First-principles data

We ran BEEF-vdW on triclinic SrTeO3 (space group #1) and found that its V/N is 18.6 Å³ per atom. Experiment gives SrTeO3 (C2) a volume of 17.89 Å³/atom (295 K, diffraction).